Simulation summary

PET-OMat-S (machine-learned potential) run on Hf₃Pt₂NiSi₃ in Imm2, no. 44 finished: formation energy = -0.9 eV/atom
r2SCAN run on HgCdSSe in P3m1, on the lattice of HgZnSSe finished: mean distance to the nearest neighbour = 2.497 Å, mean distance from the Cd site to its 4 nearest neighbours = 2.530 Å
r2SCAN run on NaCuZrS3 in Cmcm finished: volume = 20 Å³/atom
r2SCAN run on CaCuAsF in P4/nmm, no. 129 finished: volume = 16 Å³/atom
PBEsol+D3(BJ) run on Cs₂ZnSi in Cmcm, no. 63, -3% biaxial strain in the (001) plane finished: hole mass (harmonic mean over directions) = 0.459 m_e
r2SCAN run on Mg₄La₂PtCd in Amm2, no. 38 finished: density of states within about 0.2 eV of the Fermi level = 0.591 states/eV per atom, shear modulus (Hill average) = 24.14 GPa, Young's modulus (Hill average) = 62.54 GPa, Poisson's ratio (Hill average) = 0.295, longitudinal speed of sound in a polycrystal = 3.834 km/s, transverse speed of sound in a polycrystal = 2.067 km/s
r2SCAN run on WTa₆ in I4/mmm, no. 139 finished: density of states within about 0.2 eV of the Fermi level = 1.127 states/eV per atom
HSE06 run on Cr₅B₃ in I4/mcm, no. 140, at 6 GPa finished: volume = 9 Å³/atom [measured: Cr5B3 (I4/mcm) at ambient pressure: volume = 9.18 Å³/atom (diffraction)]
HSE06 run on Sr₂LaTaO₆ in C2/m, no. 12 finished: shortest distance from La to its first shell of neighbours = 2.366 Å, longest distance from La to its first shell of neighbours = 2.410 Å
PBEsol run on ordered SnSe₀.₇₅Te₀.₂₅, freestanding sheet, on the lattice of Ge4Se3Te (remark: doubtful: the gap is so narrow that the bands may be inverted) finished: electron effective mass = 0.43 m_e
SCAN run on ZnSnSeTe in Amm2 finished: density of states within about 0.2 eV of the Fermi level = 0.384 states/eV per atom, mean Fermi velocity = 6.849 10⁵ m/s
PBEsol run on ScOF in R3̄m, no. 166 finished: volume = 11 Å³/atom [measured: ScOF (P21/c): volume = 11.46 Å³/atom (diffraction)]